DFT results

1. I41/amd LuVO4(110) on R-3 Y6WO12(01-12): r2SCAN+rVV10 work of interfacial separation 2.03 J/m2, minimum interfacial distance 2.11 Å, interfacial dipole 2.82 eV
2. hexagonal niobium nitride (10-11)/HoMg (100) interface: r2SCAN+rVV10 work of interfacial separation 3.25 J/m2, minimum interfacial distance 2.50 Å, ΔΦ (film relative to the substrate) 0.494 eV
3. F-43m InP(110) on F-43m LiAlGe(110): r2SCAN+rVV10 with HSE06 band edges hole barrier from the film into the substrate -1.28 eV, electron barrier from the substrate into the film -0.220 eV
4. calcium tungstate (001)/CZTS (100) interface: r2SCAN+rVV10 minimum interfacial distance 1.96 Å
5. Ti3Se4 (10-10)/TiPtGe (110) interface: r2SCAN+rVV10 minimum interfacial distance 2.52 Å, interfacial dipole -0.545 eV
6. rhodium (001) in contact with tungsten trioxide (001): r2SCAN+rVV10 interfacial spacing d 1.61 Å
7. magnesium tungstate (010)/Ba2ZnAs2 (010) interface: r2SCAN+rVV10 work of interfacial separation 0.798 J/m2, minimum interfacial distance 2.75 Å, interfacial dipole 1.05 eV
8. Fm-3m Ag(110) on P63/mmc CaIn2P2(10-10): r2SCAN+rVV10 (remark: this method failed a lab check: work of separation) work of interfacial separation 0.936 J/m2
9. lead sulfide (111)/hexagonal molybdenum ditelluride (0001) interface, coincidence cell 2: r2SCAN+rVV10 work of interfacial separation 0.236 J/m2, minimum interfacial distance 3.56 Å, interfacial dipole -0.264 eV
10. vanadium (110)/tin monosulfide monolayer junction: r2SCAN+rVV10 with HSE06 band edges (remark: the sheet didn't stay whole; this method failed a lab check: a barrier's change between two contacts, against spectra) Schottky barrier to the conduction band 0.884 eV, Schottky barrier to the valence band 1.25 eV
11. AlSb/In0.875Ga0.125As on InP0.75Sb0.25(110): HSE06+SOC electron barrier from the first layer into the second layer -1.22 eV, hole barrier from the first layer into the second layer 0.309 eV, calculated bandgap of the first layer 1.23 eV, calculated bandgap of the second layer 0.314 eV
12. hafnium disulfide (0001)/trigonal silicon nitride (10-10) interface: r2SCAN+rVV10 work of interfacial separation 0.556 J/m2, minimum interfacial distance 2.29 Å, interfacial dipole -0.686 eV
13. β-(AlxGa1−x)2O3 (x = 0.25)/β-AlGaO3 heterojunction (substrate: β-AlGaO3(010)): a dielectric-dependent hybrid+SOC (remark: this method failed a lab check: barrier for holes) hole barrier from the first layer into the second layer 0.0874 eV
14. copper (001) in contact with strontium orthotitanate (001): r2SCAN+rVV10 interfacial spacing d 2.42 Å
15. nickel subsulfide (21-31)/neodymium oxytelluride (103) interface: r2SCAN+rVV10 minimum interfacial distance 2.07 Å, interfacial dipole 1.02 eV
16. rhenium (0001)/Ba3P2O8 (0001) interface: r2SCAN+rVV10 minimum interfacial distance 2.64 Å, interfacial dipole 4.07 eV
17. LaCu2 (0001)/gold (111) interface: r2SCAN+rVV10 work of interfacial separation 2.52 J/m2, minimum interfacial distance 2.48 Å, ΔΦ (film relative to the substrate) -0.808 eV
18. niobium (110) in contact with barium fluoride (110): r2SCAN+rVV10 with HSE06 band edges Schottky barrier to the conduction band 2.34 eV
19. Cmc21 Ca3Ti2O7(100) on Pnma Sb2S3(100): r2SCAN+rVV10 work of interfacial separation 0.453 J/m2, minimum interfacial distance 2.03 Å, interfacial dipole -1.82 eV
20. YAG (110)/barium metaplumbate (121) heterojunction, coincidence cell 2: r2SCAN+rVV10 with HSE06 band edges hole barrier from the film into the substrate -0.562 eV, electron barrier from the substrate into the film 5.17 eV
21. cerium (111) in contact with Sr-ended strontium zirconate (010): r2SCAN+rVV10 interfacial spacing d 2.80 Å
22. SrBi2Nb2O9 (strontium bismuth niobate) [Cmc2_1]: DFT (r2SCAN) calculated electronic band gap 2.8 eV; vs experiment: band gap = 3.43 eV (powder, UV-visible absorption edge)
23. Sn5O2(PO4)2 [P-1]: DFT (r2SCAN) K_0 18 GPa
24. R3m Sb2TeSe2(0001) on F-43m GaAs(111)A, fit 2: r2SCAN+rVV10 work of interfacial separation 0.428 J/m2, minimum interfacial distance 3.08 Å